Calculated properties

r2SCAN meta-GGA run on La3Cu4Sn4 (space group Immm) finished: formation energy = -0.58 eV/atom
r2SCAN meta-GGA run on YPt5As (space group P4/mmm, #123) finished: formation energy = -0.78 eV/atom
r2SCAN meta-GGA run on Ho3Ni6Ga2 (space group Im-3m, #229) finished: formation energy = -0.56 eV/atom
optB86b-vdW run on GeS (space group Cmcm) finished: formation energy = -0.24 eV/atom; vs experiment: GeS (Pnma): formation enthalpy -69 kJ/mol (298 K)
r²SCAN+rVV10 run on Nb3Se4 (space group P63/m) finished: formation energy = -1.03 eV/atom
r2SCAN meta-GGA run on Sr3Rh8B6 (space group Fmmm, #69) finished: formation energy = -0.63 eV/atom
r2SCAN meta-GGA run on MgCoNi (space group Amm2, #38) finished: formation energy = -0.07 eV/atom
r²SCAN+rVV10 run on olivine-type magnesium thioaluminate finished: formation energy = -1.41 eV/atom
r2SCAN meta-GGA run on body-centered cubic molybdenum finished: formation energy = 0.00 eV/atom
r2SCAN meta-GGA run on rock-salt scandium monoselenide finished: formation energy = -1.80 eV/atom
r²SCAN+rVV10 run on ZrSnO3 (space group R-3) finished: formation energy = -2.71 eV/atom
r2SCAN meta-GGA run on Sr24Sb7(BO3)8P (space group P-3m1, #164) finished: formation energy = -2.58 eV/atom
r2SCAN meta-GGA run on Sr2IrNbO6 (space group C2/m, #12) finished: formation energy = -2.63 eV/atom
r²SCANh run on Bi7AlTi16O44 (space group P1, #1) finished: formation energy = -2.81 eV/atom
r2SCAN meta-GGA run on Ti2MoGe2 (space group P4/mbm) finished: formation energy = -0.59 eV/atom
r²SCAN+rVV10 run on NaMgF3 (space group Cmcm) finished: formation energy = -3.52 eV/atom; vs experiment: NaMgF3 (Pnma): formation enthalpy -1716 kJ/mol (298 K)
r2SCAN meta-GGA run on Nb5Ge3C (space group P63/mcm) finished: formation energy = -0.61 eV/atom
DFT (PBEsol) run on half-Heusler GdNiBi finished: formation energy = -0.72 eV/atom
r2SCAN meta-GGA run on Li18AuTa17O36 (space group P3m1, #156) finished: formation energy = -2.50 eV/atom
optB88-vdW run on 1T-hafnium(IV) telluride (space group P-3m1, #164) finished: formation energy = -0.83 eV/atom
B3LYP run on BiIn7Ga24O48 (space group Cm, #8) finished: formation energy = -1.82 eV/atom
r²SCAN+rVV10 run on Rb2NaBiSe4 (space group I-42m, #121) finished: formation energy = -0.89 eV/atom
r2SCAN meta-GGA run on WIrB4 (space group P-6m2) finished: formation energy = -0.24 eV/atom
r²SCAN+rVV10 run on GdV2O4 (space group Pnma, #62) finished: formation energy = -2.99 eV/atom
r²SCAN+rVV10 run on Sn3SbAs2 (space group P-3m1, #164) finished: formation energy = -0.05 eV/atom
HSE06 hybrid DFT run on K2Mo3O10 (dipotassium trimolybdate) (space group C2/c, #15) finished: formation energy = -2.04 eV/atom
r2SCAN meta-GGA run on BiSc7In8Se16 (space group C2/m, #12) finished: formation energy = -1.24 eV/atom
r²SCAN+rVV10 run on Ba3Pt4Sb4 (space group Immm, #71) finished: formation energy = -0.95 eV/atom
r²SCAN+rVV10 run on AgCuCdSnSe4 (space group I-4, #82) finished: formation energy = -0.40 eV/atom
r2SCAN meta-GGA run on LiMoO2(PO4) (space group Pna21, #33) finished: formation energy = -2.27 eV/atom
r2SCAN meta-GGA run on ZrTi4TaN8 (space group Amm2, #38) finished: formation energy = -1.65 eV/atom
r2SCAN meta-GGA run on UHfN2 (space group R-3m, #166) finished: formation energy = -1.79 eV/atom